Computed values

InCrO3 [R-3] | r2SCAN+U | average volume per atom 11 A^3/atom
ZrGa2 [Imma, No. 74] | r²SCAN | average volume per atom 17 A^3/atom [experiment: ZrGa2 (Cmmm): volume = 17.69 Å³/atom (diffraction)]